{"compound": "CaMn2Sb2", "space_group": "I41md", "method": "HSE", "formation energy [eV per atom]": -0.63}
{"compound": "rhombohedral BeCN₂", "space_group": "R3m", "method": "HSE06+D3", "formation energy [eV per atom]": -0.41}
{"compound": "orthorhombic SbTeI", "space_group": "Pnma", "measured": "SbTeI (C2/m): formation enthalpy -55.9 kJ/mol (at 298 K, by electromotive force measurements)", "method": "optB86b-vdW", "formation energy [eV per atom]": -0.20}
{"compound": "GdNi4In", "space_group": "F-43m", "method": "r²SCAN", "formation energy [eV per atom]": -0.34}